Calculated properties

- ordered MgS0.5Se0.5 (space group P-4m2, No. 115), +1.6% uniaxial strain along [001]: DFT-PBEsol static dielectric constant κ 7.0
- ordered In0.2Sc0.8N (space group I4/m, No. 87): DFT-r2SCAN static dielectric constant κ 40.8
- half-Heusler TiCoSb (space group F-43m, No. 216), -2.4% uniaxial strain along [110]: DFT-r2SCAN static dielectric constant κ 29.0
- diamond (C), -1% biaxial strain in the (001) plane: DFT-r2SCAN static dielectric constant κ 5.8; vs expt.: unstrained C (diamond, Fd-3m): static permittivity 5.7 (CVD)
- smithsonite (ZnCO3) (space group R-3c): DFT-PBEsol static dielectric constant κ 9.9; vs expt.: static permittivity 9.58 (powder, coaxial line at 900 MHz)
- Pb2ZrTiO6 (space group P4mm, No. 99): DFT-PBE static dielectric constant κ 153.4; vs expt.: PbZr0.5Ti0.5O3 (tetragonal perovskite, mainly c-axis oriented, slight rhombohedral content, P4mm): static permittivity 250 (film, along c, 300 K, LCR meter)
- rutile TiO2: DFT-PBEsol static dielectric constant κ 449.6; vs expt.: static permittivity 90 (rutile, microwave substrate)
- Sr2SnTiO6 (space group I4/m, No. 87), -1.5% biaxial strain in the (100) plane, other dimensions held: DFT-PBEsol static dielectric constant κ 26.8
- wurtzite CdS, at 2 GPa: DFT-PBEsol (remark: doubtful) static dielectric constant κ 9.2; vs expt.: CdS (P63mc) at ambient pressure: static permittivity 9.1
- half-Heusler ZrCoAs: DFT-PBE static dielectric constant κ 27.4
- ZrGeO4 (space group I-4m2, No. 119), +4.5% biaxial strain in the (110) plane, other dimensions held: DFT (LDA) static dielectric constant κ 16.5
- KF (space group Fm-3m, No. 225), +2% uniaxial strain along [001]: PBE+D3(BJ) static dielectric constant κ 6.2; vs expt.: unstrained KF (Fm-3m): static permittivity 5.5 (table mostly at 300 K)
- ScGaAl2N4 (space group P4mm, No. 99), -3% uniaxial strain along [100], other dimensions held: DFT-PBE (remark: doubtful) static dielectric constant κ 41.8
- Mg3S2Se (space group P-3m1, No. 164), +2% biaxial strain in the (11-20) plane: DFT (LDA) static dielectric constant κ 17.0
- Na3Cl2I (space group P-3m1), +1.6% biaxial strain in the (0001) plane: DFT-PBE static dielectric constant κ 8.0
- SnCO4 (space group I-4, No. 82): DFT-PBE static dielectric constant κ 7.6